First-principles data

According to PBE+D3(BJ), trigonal ordered Bi2Se0.75S0.25 [P3m1, trigonal] has a density of states within about 0.4 eV of the Fermi level of 0.438 states/eV per atom. According to GGA-PBEsol, monoclinic PdCrO2 [C2/m, monoclinic] has a density of states within about 0.4 eV of the Fermi level of 0.357 states/eV per atom and a largest spin moment on one atom of 2.603 μB. As measured, PdCrO2 (R-3m) has an ordered moment of 2.2 μB (for Cr, at 2 K, by neutron diffraction, on a single crystal). According to GGA-PBE, W3Ru2Si10 [C2/m] has a density of states within about 0.4 eV of the Fermi level of 0.215 states/eV per atom. According to GGA-PBE, CoNi3Si8 [Pm-3m] (+1% biaxial strain in the (001) plane) (remark: doubtful) has a density of states within about 0.4 eV of the Fermi level of 0.195 states/eV per atom. At the DFT-LDA level, C14 TiMn2 shows a density of states within about 0.4 eV of the Fermi level of 1.318 states/eV per atom. At the GGA-PBEsol level, orthorhombic Y2CoZn4Pb4 [Pmm2, orthorhombic] shows a density of states within about 0.4 eV of the Fermi level of 0.503 states/eV per atom. According to GGA-PBEsol, CrNiO2 [P3m1] has a density of states within about 0.4 eV of the Fermi level of 0.699 states/eV per atom, a spin polarisation near the Fermi level of -42.85 % and a largest spin moment on one atom of 2.942 μB. At the GGA-PBEsol level, Y3Pt2Ga9 [Immm] (+0.5% biaxial strain in the (100) plane) shows a density of states within about 0.4 eV of the Fermi level of 0.333 states/eV per atom.